{"compound": "Ag-Cu-Al compound Ag4CuAl3", "space_group": "P2/m", "system": "(110) facet, 9.8 Å film", "method": "DFT-LDA", "remark": "doubtful: it includes the strain energy of another functional's geometry", "surface energy [J m-2]": 1.18}
{"compound": "Hf-Ta-Ir compound HfTa4Ir5", "space_group": "P4/mmm", "system": "(110) facet, 4.1 Å film", "method": "r2SCAN meta-GGA", "near-Fermi-level density of states (DOS, window half-width ≈ 0.2 eV) [states/eV per atom]": 0.926}
{"compound": "Ti4N (titanium nitride)", "space_group": "Cmmm", "method": "GGA-PBEsol", "heat of formation [eV atom⁻¹]": -0.84}
{"compound": "NbPtGe (niobium platinum germanide)", "space_group": "Pnma", "method": "GGA-PBEsol", "heat of formation [eV atom⁻¹]": -0.59}
{"compound": "Hf6PdSb (hafnium palladium antimonide)", "space_group": "Pm-3", "method": "PET-OMat-S (machine-learned potential)", "shear modulus (VRH average) [GPa]": 56.48, "Young's modulus (Voigt–Reuss–Hill average) [GPa]": 145.4, "elastic constant C11 [GPa]": 249.8, "elastic constant C12 [GPa]": 45.58, "elastic constant C44 [GPa]": 37.14, "largest normal-mode wavenumber at the simulation cell's Brillouin-zone center [1/cm]": 203.3}
{"compound": "La3Pd2Ge2 (lanthanum palladium germanide)", "space_group": "Immm", "method": "HSE06 hybrid DFT", "near-Fermi-level density of states (DOS, window half-width ≈ 0.4 eV) [states/eV per atom]": 0.571}
{"compound": "In8S11Br", "system": "sheet", "method": "WC", "remark": "doubtful", "electron work function [eV]": 4.30}
{"compound": "Y4Bi3PS4", "space_group": "I-42m", "method": "r2SCAN meta-GGA", "heat of formation [eV atom⁻¹]": -1.53}
{"compound": "PtCs2Cl2Br2", "space_group": "Pmm2", "system": "substitutional O impurity at the Br site, 1 in 8", "method": "HSE03", "calculated width of the largest electronic gap close to EF [eV]": 2.100, "calculated E_LUMO − E_HOMO [eV]": 2.100, "total magnetization of the cell [μB]": 1, "max. atomic spin moment ms [μB]": 0.546}
{"compound": "YScGa2O6", "space_group": "P-3", "method": "HSE06 hybrid DFT", "theoretical density [g cm⁻³]": 5.308, "average nearest-neighbor distance ⟨dNN⟩ [angstrom]": 1.979, "length of lattice vector a [angstrom]": 5.871, "length of lattice vector c [angstrom]": 11.61, "mean interatomic distance between yttrium and its 7 nearest neighbouring atoms [angstrom]": 2.313, "mean interatomic distance between scandium and its 7 nearest neighbouring atoms [angstrom]": 2.219}
{"compound": "TiSi2", "space_group": "P3212", "system": "Ni substituting for Si, 1 in 18", "method": "r2SCAN meta-GGA", "near-Fermi-level density of states (DOS, window half-width ≈ 0.4 eV) [states/eV per atom]": 0.518}
{"compound": "In8P4As3Sb", "space_group": "P3m1", "system": "neutral In vacancy (site 1 of 8), 48-atom cell", "method": "GGA-PBEsol", "calculated E_LUMO − E_HOMO [eV]": 0.000}
{"compound": "Cu3AsS4", "space_group": "P-43m", "method": "r²SCAN+rVV10+SOC", "remark": "doubtful: the average over energy may be far from the value at the Fermi level itself, and can even change the other way", "near-Fermi-level density of states (DOS, window half-width ≈ 0.4 eV) [states/eV per atom]": 0.334}
{"compound": "Fe-Ni compound Fe2Ni5", "space_group": "C2/c", "system": "(001) facet, 12.7 Å film", "method": "r²SCAN+rVV10", "near-Fermi-level density of states (DOS, window half-width ≈ 0.2 eV) [states/eV per atom]": 0.892, "spin polarization around the Fermi energy [%]": -66.67, "max. atomic spin moment ms [μB]": 3.303}
{"compound": "InNaSi2O6 pyroxene(001) slab", "system": "7.7 Å film", "method": "GGA-PBEsol", "CBM depth below vacuum [eV]": 4.57}
{"compound": "LaCu2F6 (lanthanum copper fluoride)", "space_group": "C2/m", "method": "SevenNet-l3i5 (machine-learned potential)", "B0 [GPa]": 47}
{"compound": "Ba-Mg-Au compound BaMg5Au2", "space_group": "Immm", "method": "PET-OMAD-S (machine-learned potential)", "B0 [GPa]": 40}
{"compound": "LaY4P5 (lanthanum yttrium phosphide)", "space_group": "Immm", "system": "(010) facet, 11.4 Å film", "method": "HSE06 hybrid DFT", "remark": "doubtful: it includes the strain energy of another functional's geometry", "surface energy [J m-2]": 0.71}
{"compound": "Cs3RbAu2Sb2 (cesium rubidium gold antimonide)", "space_group": "Pm", "method": "r2SCAN meta-GGA", "calculated width of the largest electronic gap close to EF [eV]": 1.223, "calculated E_LUMO − E_HOMO [eV]": 1.223}
{"compound": "Au-Al compound Au4Al", "space_group": "Cmmm", "system": "(010) facet, 19.5 Å film", "method": "r2SCAN meta-GGA", "near-Fermi-level density of states (DOS, window half-width ≈ 0.2 eV) [states/eV per atom]": 0.292}
{"compound": "Fr3K2AgSb2 (francium potassium silver antimonide)", "space_group": "R-3m", "method": "GGA-PBEsol", "remark": "doubtful", "mean electronic dielectric constant ε∞": 8.104, "zero-frequency electronic refractive index (directional average)": 2.847}
{"compound": "rocksalt indium monoantimonide", "space_group": "Fm-3m", "method": "r2SCAN meta-GGA", "atomic volume [A^3/atom]": 28.2, "observed": "InSb (F-43m): volume 33.98 Å³/atom (diffraction)"}
{"compound": "Bi3Sb3S4Te5", "space_group": "P1", "system": "substitutional Pb impurity at the Bi site (next to 3 S and 3 Te), 1 in 6", "method": "PET-OMat-S+D3(BJ) (machine-learned potential)", "substitutional energy [eV]": -0.15}
{"compound": "arsenic", "space_group": "P-3m1", "system": "freestanding sheet, 4 layers", "method": "rVV10", "electron work function [eV]": 4.51, "observed": "As (R-3m): work function 3.75 eV (flagged relatively uncertain, photoemission)"}
{"compound": "Cs3RbAu2P2 (cesium rubidium gold phosphide)", "space_group": "Pm", "system": "neutral P vacancy (6-fold site), 32-atom cell", "method": "B3PW91", "remark": "doubtful", "total magnetization of the cell [μB]": 1}
{"compound": "anatase HfO2", "space_group": "I41/amd", "system": "(110) surface, 8.4 Å film", "method": "DFT-LDA", "ionization potential [eV]": 6.64}
{"compound": "beta-iron disilicide", "system": "substitutional Ti impurity at the Fe site (site 2 of 2), 1 in 8", "method": "r2SCAN meta-GGA", "substitutional energy [eV]": 2.00}
{"compound": "vanadium(IV) oxide", "space_group": "Cmcm", "method": "GGA-PBEsol", "magnetic moment per atom [Bohr magnetons per atom]": 0.33}
{"compound": "Ca3Pd2In3Ge", "space_group": "P-62m", "system": "(10-10) surface, 19.7 Å film", "method": "GGA-PBEsol", "near-Fermi-level density of states (DOS, window half-width ≈ 0.2 eV) [states/eV per atom]": 0.372}
{"compound": "zinc molybdenum oxide", "space_group": "P2/c", "system": "substitutional Rh impurity at the Mo site, 1 in 4", "method": "r2SCAN meta-GGA", "remark": "doubtful: two programs disagree under PBEsol", "substitutional energy [eV]": 7.11}
{"compound": "Zn3AsPO8", "space_group": "P1", "method": "r2SCAN meta-GGA", "threshold energy for strong absorption (10 per micrometer) [eV]": 4.934, "power reflection coefficient at 589 nm [%]": 8.581, "real part of the complex refractive index at 589 nm": 1.829, "absorption index k at 589 nm": 0.000, "real part of the complex refractive index at 193 nm": 1.994, "absorption index k at 193 nm": 0.332}
{"compound": "Sb6SeTe8", "space_group": "C2/m", "system": "freestanding sheet, 1 layer", "method": "HSE06+D3", "ionization potential [eV]": 5.19}